{"compound": "BaAl₂O₄", "space_group": "R3̄m, #166", "method": "r2SCANh", "calculated least direct gap [eV]": 5.30, "density [g/cm³]": 3.97, "energy above competing phases [meV/atom]": 88, "measured": "BaAl2O4 (P63): optical gap = 6.5 eV (roughly, at 10 K, by ultraviolet excitation spectroscopy, on a powder), density = 3.99 g/cm³"}
{"compound": "Sc₂ZrWRu₄", "space_group": "R3̄m, #166", "system": "(011̄5) slab", "method": "DFT (r2SCAN)", "surface energy [J/m²]": 2.47}
{"compound": "Y₂RuIr₃", "space_group": "R3̄m, #166", "system": "(213̄1) slab", "method": "DFT (r2SCAN)", "surface energy [J/m²]": 2.14}
{"compound": "ZrTaS₄", "space_group": "P2/m, #10", "method": "r2SCAN+D4", "density [g/cm³]": 5.21, "energy above competing phases [meV/atom]": 43, "states at Fermi level [per eV per atom]": 0.36}
{"compound": "PbLa₃Sb₄Se₄S₈", "space_group": "P1, #1", "system": "(100) slab", "method": "RPBE", "remark": "on the S side of (100), O next to La, H to S", "energy of H2O's fragments side by side in RPBE [eV]": -0.69}
{"compound": "Mg38HgS39", "space_group": "P4", "system": "(100) surface", "method": "DFT (r2SCAN)", "surface energy [J/m²]": 0.58}
{"compound": "MoTeSe", "space_group": "P321", "method": "rev-vdW-DF2", "energy of formation [eV per atom]": -0.42}
{"compound": "otavite (CdCO₃)", "space_group": "R3̄c, #167", "method": "hybrid DFT (HSE06)", "calculated band gap [eV]": 4.75}
{"compound": "NaPtAsS₂", "space_group": "Pca2₁, #29", "method": "rev-vdW-DF2", "density [g/cm³]": 5.72, "energy above competing phases [meV/atom]": 23}
{"compound": "PtBe₃", "space_group": "I4/mmm, #139", "method": "DFT (r2SCAN)", "net moment [μB per atom]": 0.00}
{"compound": "In₂Se", "space_group": "P6₃/mmc, #194", "method": "DFT (r2SCAN)", "shear modulus [GPa]": 13, "Young's modulus [GPa]": 34}
{"compound": "Cu₂PtI₃", "space_group": "Imm2, #44", "system": "(010) slab", "method": "DFT (r2SCAN)", "work function [eV]": 5.36}